## ordered Sn0.5Ge0.5Sb4Se7 (P2/m, monoclinic)
LDA results
cell volume per atom: 25.1 Å3/atom

## Al9CaMn2 (P6/mmm, hexagonal)
PBE results
cell volume per atom: 17.0 Å3/atom

## 3R graphite (C)
r2SCAN+rVV10 results
cell volume per atom: 8.7 Å3/atom
measured: volume 8.74 Å³/atom (diffraction)

## anatase TiO2 (I41/amd), at 4 GPa
PET-OMAD-S (machine-learned potential) results
cell volume per atom: 11.1 Å3/atom
measured: TiO2 (I41/amd) at ambient pressure: volume 11.35 Å³/atom (298 K, diffraction)